According to r2SCAN+U, Ba2CuSn2F14 in C2/c has a V/N of 15.2 A^3/atom.

At the r2SCAN meta-GGA level, Na2O7Pa2Pb in Imm2, orthorhombic shows a V/N of 16.3 A^3/atom.

At the r2SCAN+rVV10 level, C10H10N5O6V in P-1, triclinic shows a V/N of 10.2 A^3/atom.

According to r2SCAN meta-GGA, Cs2Mo3O12Se in P6_3, hexagonal has a V/N of 16.2 A^3/atom.

At the r2SCAN meta-GGA level, AlLa6Zn2 in Immm, orthorhombic shows a V/N of 30.9 A^3/atom.

According to r2SCAN meta-GGA, Rh5Ge3 in Pbam has a V/N of 14.2 A^3/atom.

At the r2SCAN+rVV10 level, C2H12Cl4N4O2OsS2 in P-4, tetragonal shows a V/N of 11.9 A^3/atom.

According to r2SCAN meta-GGA, HfMoPtTi in F-43m, cubic has a V/N of 16.6 A^3/atom.

According to r2SCAN+rVV10, NiSbTe3 in C2/m, monoclinic has a V/N of 26.7 A^3/atom.

At the r2SCAN meta-GGA level, Mg2ScTi3S8 in R-3m shows a V/N of 20.3 A^3/atom.

According to r2SCAN+rVV10, Ba4BiClTe2 in I4/mmm, tetragonal has a V/N of 42.0 A^3/atom.

At the r2SCAN+U level, Ba4CoO30Ta10 in Imm2, orthorhombic shows a V/N of 13.4 A^3/atom.

At the r2SCAN meta-GGA level, NiRh3Sc2 in R-3m, rhombohedral shows a V/N of 15.4 A^3/atom.

At the r2SCAN meta-GGA level, La3Zn in P4/mmm, tetragonal shows a V/N of 32.4 A^3/atom.

According to r2SCAN meta-GGA, La12YAl3 in P4/mmm has a V/N of 32.3 A^3/atom.

According to r2SCAN+rVV10, ordered NiTeBr0.5Cl0.5 in Pmm2, orthorhombic has a V/N of 22.5 A^3/atom.

At the r2SCAN meta-GGA level, Nb4Mo3Ir in Pmmm shows a V/N of 16.5 A^3/atom.

According to r2SCAN meta-GGA, ErNiB4 in I4/mmm has a V/N of 9.8 A^3/atom. When it is measured, the volume is 9.97 Å³/atom (diffraction).

According to r2SCAN meta-GGA, BiMg2Pd4Sn in R-3m, rhombohedral has a V/N of 17.6 A^3/atom.

According to r2SCAN meta-GGA, Al3Ge2Mg3Rh in P-62m, hexagonal has a V/N of 17.3 A^3/atom.

According to r2SCAN+rVV10, Cl5NbORb2 in I4mm, tetragonal has a V/N of 26.4 A^3/atom.

At the r2SCAN meta-GGA level, BCo6Sc2 in I4/mmm, tetragonal shows a V/N of 11.8 A^3/atom.

At the r2SCAN meta-GGA level, Mg5Ga2 in C2/c shows a V/N of 21.0 A^3/atom. Measurements on Mg5Ga2 (Ibam) find a volume of 20.68 Å³/atom (diffraction).

According to r2SCAN meta-GGA, TmRh4B4 in P42/nmc has a V/N of 11.5 A^3/atom.